PBE run on CoTe (P6₃/mmc, hexagonal), +0.75% (0001) biaxial strain finished: electronic density of states at the Fermi level N(E_F) = 0.871 states/eV per atom, strain energy per atom = 1.330 meV/atom, average in-plane normal stress (+ tensile, − compressive) = 1.565 GPa
PBE run on AlGa₇P₈ (P3m1, trigonal), -3% (0001) biaxial strain finished: theoretical band-gap energy = 1.2 eV
TPSS run on YBO₃ (Pm3̄m, cubic) finished: CBM effective mass = 0.48 m_0
SCAN run on Al₂In₃ScN₆ (Cm, monoclinic) finished: CBM effective mass = 0.22 m_0
HSE06 run on wurtzite AlSb (P6₃mc, hexagonal) finished: theoretical band-gap energy = 1.5 eV [measured: AlSb (F-43m): band gap = 1.6 eV]
PBE run on SnGe₃HfSiN₈ (Pm, monoclinic), +1.5% [100] uniaxial strain finished: theoretical min. direct gap = 1.464 eV
r2SCAN run on VTi₂HfO₈ (Imm2, orthorhombic) finished: lattice constant a = 6.495 Å, cell length b = 6.570 Å, cell length c = 6.067 Å, density ρ = 5.813 g/cc, average nearest-neighbour interatomic distance = 1.940 Å
LDA run on L10 FeNi (P4/mmm, tetragonal) finished: V/N = 10 Å³/atom [measured: volume = 11.49 Å³/atom (diffraction)]
GW (G₀W₀@PBE) run on Ta₂ScYO₈ (P2, monoclinic), +1.5% (001) biaxial strain finished: theoretical min. direct gap = 5.947 eV
r2SCAN run on NbZrO₄ (P4̄m2, tetragonal), +0.75% (001) biaxial strain finished: lattice strain Δd/d_0 of the (001) planes = -0.372 %
PBE run on CsCl-type RuV, -1% (001) biaxial strain finished: theoretical band-gap energy = 0.0 eV [measured: unstrained RuV (CsCl type, Pm-3m): band gap = 0 eV (a metal, no gap)]
PET-OMat-S (machine-learned potential) run on Pd₉Fe (P6̄m2, hexagonal) finished: frequency of the lowest Γ-point optical mode (negative values denote imaginary frequencies) = 23.12 cm-1
MACE-MPA-0 (machine-learned potential) run on Hg₂Cd₄SeTe₅ (P3m1, trigonal) finished: elastic tensor component C44 = 10.40 GPa
PBEsol run on cubic SrTiO3 (Pm-3m), -0.75% biaxial strain in the (001) plane (remark: doubtful) finished: directional harmonic mean hole mass ⟨1/m_h*⟩⁻¹ = 1.136 m_0
r2SCAN run on GeSi5 (Pmma) (remark: doubtful) finished: CBM effective mass = 0.26 m_0
EAM (force field) run on AlNiPtCo (Pmmm, orthorhombic) finished: bulk modulus = 159 GPa
Stillinger-Weber (force field) run on HgZn₅Se₅Te (P3m1, trigonal) finished: G_Hill = 28.73 GPa, Hill-averaged Young's modulus = 75.76 GPa, elastic tensor component C11 = 124.4 GPa, elastic tensor component C12 = 57.40 GPa, elastic tensor component C13 = 42.94 GPa, elastic tensor component C33 = 98.19 GPa
PBE run on PbCaS₂ (P4/mmm, tetragonal) finished: bulk modulus = 55 GPa
rigid-ion Morse (force field) run on BaSrZr2O6 (P4/mmm), -2.4% biaxial strain in the (110) plane finished: strain energy per atom = 19.15 meV/atom, average in-plane normal stress (+ tensile, − compressive) = -9.156 GPa
HSE06+D3(BJ) run on GaBaGeH (P3m1, trigonal) finished: theoretical min. direct gap = 0.718 eV
PBE+rVV10L run on Ta₂WNbGe₈ (Pmmm, orthorhombic) finished: density of states N(E) averaged over approximately E_F ± 0.4 eV = 0.297 states/eV per atom
PBEsol run on δ-TaN (Fm-3m) finished: average v_F = 10.18 10⁵ m/s
MS2 run on WLi₄O₄ (I4/m, tetragonal) (remark: doubtful: it includes the strain energy of another functional's geometry) finished: ΔH_f = -2.0 eV/atom
PBEsol run on Al₂Ga₃As₂Sb₃ (Imm2, orthorhombic) finished: theoretical min. direct gap = 0.306 eV
PBE run on MgCdZn2O4 (P1) (remark: doubtful: it relaxed to a cell whose proportions differ from the given one's by over 8%) finished: directional harmonic mean hole mass ⟨1/m_h*⟩⁻¹ = 0.630 m_0, energy relative to the Amm2 ordering = -5.383 meV/atom
PET-MAD-S 1.6 (machine-learned potential) run on C15 Laves phase BaPd2 (Fd-3m), +2.4% biaxial strain in the (001) plane, other dimensions held finished: strain energy per atom = 12.76 meV/atom, average in-plane normal stress (+ tensile, − compressive) = 3.846 GPa
rSCAN run on GaS, atomically thin sheet (remark: without LO-TO splitting) finished: maximum zone-center phonon frequency (no LO-TO splitting) = 375 cm-1
PBEsol run on Mg2Zn2SSe3 (Pm) finished: V/N = 23 Å³/atom
r2SCAN run on AlSc₄BN₆ (P3m1, trigonal) finished: CBM effective mass = 0.35 m_0
PET-OMAD-S (machine-learned potential) run on Ga₂Se₃ (P6₁22, hexagonal) finished: V/N = 25 Å³/atom [measured: Ga2Se3 (Cc): volume = 24.56 Å³/atom (diffraction)]
MACE-MPA-0 (machine-learned potential) run on HgPbSTe (R3m, rhombohedral) finished: V/N = 36 Å³/atom
HSE06 run on spinel CdCr2S4 (Fd-3m), spins alternating (001) planes finished: theoretical min. direct gap = 2.681 eV, maximum site-projected spin moment = 2.823 Bohr magnetons [measured: CdCr2S4 (normal cubic spinel, Fd-3m): ordered moment = 3 μB (single crystal, for Cr, 2 K, SQUID magnetometry)]